Calculated properties

Calculations on orthorhombic Cd3SSeTe (Imm2) with GGA-PBEsol yield a volume of 28.9 Å³/atom.

With r2SCAN+D3(BJ), we obtain for rocksalt MgO a volume of 9.1 Å³/atom. In experiments on it, the volume is 9.34 Å³/atom (diffraction).